Simulation summary

CaTc3Co3P4 (space group P-6m2), (20-21) surface by PET-MAD (on structures that it relaxed, not DFT) => N2 dissociation barrier starting from the gas-phase molecule, with energies and relaxed structures from a machine-learned interatomic potential 0.08 eV, energy barrier for N2(ads) dissociation from a machine learning force field (MLFF), with structures optimised by the same model 1.36 eV
Te4O9 (space group R-3) by r²SCAN+D4 => average volume per atom 14 A^3/atom [measured: volume = 13.97 Å³/atom (diffraction)]
Sr3YAlO6 (space group R-3c) by the learned potential PET-MAD, at its own relaxed structure and not DFT's => volume after relaxation with a machine learning potential 13.91 A^3/atom, MLFF-predicted E_form after MLFF relaxation -3.274 eV/atom, ΔE_MLIP vs. competing phases (all phases MLIP-relaxed) 47 meV atom⁻¹
Zr-Al compound Zr2Al3 (space group Fdd2) by r²SCAN => net spin moment 0.0 μB per atom
iridium tin antimonide IrSnSb (space group F-43m) by r²SCAN => theoretical density 10.96 g cm⁻³, E_compound − E_competing phases 136 meV atom⁻¹, cohesive energy 4.54 eV/atom, electronic density of states at the Fermi level N(EF) 0.45 per eV per atom
Pt-Au-Cd compound Pt2AuCd (space group P2/m) by GGA-PBE => E_f -0.2 eV/atom
1T-S2Zr by r²SCAN => net spin moment 0.0 μB per atom
La-Fe compound La2Fe (space group P4_2/mnm) by GGA-PBE => average volume per atom 30 A^3/atom
Be3Cl2Te2 (space group I-42d) by r²SCAN+rVV10 => theoretical density 3.70 g cm⁻³, E_compound − E_competing phases 55 meV atom⁻¹, cohesive energy 3.70 eV/atom
lanthanum copper telluride LaCuTe2 (space group P2_1/c) by r²SCAN => average volume per atom 28 A^3/atom
barium magnesium germanide BaMg2Ge2 (space group I4/mmm), (0 0 1)-oriented surface by r²SCAN => surface formation energy 0.7 J m⁻²
cesium gadolinium oxide Cs3GdO3 (space group C2/m) by r²SCAN => theoretical density 5.23 g cm⁻³, E_compound − E_competing phases 35 meV atom⁻¹, cohesive energy 4.14 eV/atom
strontium bismuth iodide Sr2BiI (space group R-3m) by r²SCAN+rVV10 => E_f -1.5 eV/atom
cubic CrN by HSE => largest site-resolved magnetic moment 2.43 μ_B, μ_0M_s 0.00 T, energy advantage of parallel spin alignment over the best alternative arrangement -216 meV per magnetic atom [measured: ordered moment = 2.4 μB (for Cr, in the orthorhombic phase below the Néel point, by neutron diffraction)]
lithium tungsten oxide Li2WO4 (space group Fd-3m) by GGA-PBE => net spin moment 0.0 μB per atom
Σ5(210) tantalum bicrystal with two boron atoms at the interface by VASP (PBEsol) => grain boundary energy -1.36 J m⁻², solute embrittlement potency (EP) -1.11 eV per solute, GB excess volume 0.686 angstrom
WS2 doped to 10^20.7 cm⁻³ with tantalum, grown at 1100 °C in 10^−4 bar of hydrogen with the anion chemical potential a fraction 1 of the way from the anion-poor to the anion-rich limit, and subsequently annealed at 600 °C by VASP (PBEsol with hybrid band edges) (remark: hydrogen from H2 or its compound with the anion, whichever gives it the lower chemical potential) => log10 hole carrier concentration (cm-3) 20.70, acceptor ionization energy 0.203 eV, supersaturation (μ − μ_sat) 0.355 eV
lithium titanium sulfide Li4TiS4 (space group I222), (0 0 1)-oriented surface by r²SCAN+rVV10 => semilocal ionization energy 7.55 eV, E_vac − E_CBM (semilocal DFT) 6.25 eV
Ni4PSi (space group Pmc2_1) by r²SCAN => theoretical density 7.40 g cm⁻³, E_compound − E_competing phases 37 meV atom⁻¹, cohesive energy 4.94 eV/atom, electronic density of states at the Fermi level N(EF) 0.56 per eV per atom
scandium silicide Sc3Si2 (space group P4/mbm) by r²SCAN => theoretical density 3.27 g cm⁻³, E_compound − E_competing phases 54 meV atom⁻¹, cohesive energy 5.05 eV/atom, electronic density of states at the Fermi level N(EF) 0.75 per eV per atom
NV⁻ center in 3C-SiC with 1.1% ¹³C and 4.7% ²⁹Si by our DFT code (PBE, 216 sites) and PyCCE => number of nuclear memories per center 0.684, inhomogeneous dephasing time T2* 0.570 µs, spin coherence time T2 1.39 ms
Hf/AlN (12 ML)/GaN at −1% strain with In in channel plane 2 by our DFT code (LDA) (remark: planes in order from the GaN) => sheet density 47.2 10¹²/cm², φb,mean 1.46 eV, smallest buckling of any nitride plane 0.55 angstrom, depth of the 2DEG 3.34 angstrom, subband spacing 1.01 eV
TaNbO2N2 (space group P-1) by DD-r²SCANH with spin-orbit coupling => computed band gap 2.9 eV
Hf-Co-Sn compound HfCoSn (space group F-43m) by r²SCAN => E_f -0.4 eV/atom
zirconium lead carbide Zr2Pb2C (space group P-3m1) by r²SCAN (remark: the magnetic order is undecided) => largest site-resolved magnetic moment 0.04 μ_B, μ_0M_s 0.03 T, unsigned degree of spin polarisation at EF 39 %
manganese iron antimonide MnFeSb (space group P4/nmm) by r²SCAN => E_f 0.0 eV/atom
3R-AgInO2 by DD-r²SCANH with spin-orbit coupling => bandgap difference (lowest direct − fundamental, DD-r2SCANH) 0.91 eV
lithium beryllium aluminum oxide LiBe3AlO5 (space group P3m1) by HSE => computed band gap 9.1 eV
P-doped ZnTe (10^18.3 cm⁻³) grown at 625 °C with an anion share of 0.8 by our DFT code (r²SCAN) (remark: in holes, at the solubility limit) => common logarithm of the doping limit per cubic centimetre 19.08
CN|Si1Ge1|H at +0.15% strain with 17×10¹² electrons per cm² by VASP (PBE, rigid bands) => bandgap Stark shift -31 meV, gate bias voltage -1.55 V, SiO₂-equivalent thickness of the total gate capacitance 1.73 nm
hexagonal Ge8Sb2Te11 by r²SCAN+rVV10 => E_f 0.0 eV/atom
tin niobium sulfide SnNbS2 (space group P3m1) by r²SCAN => E_f -0.9 eV/atom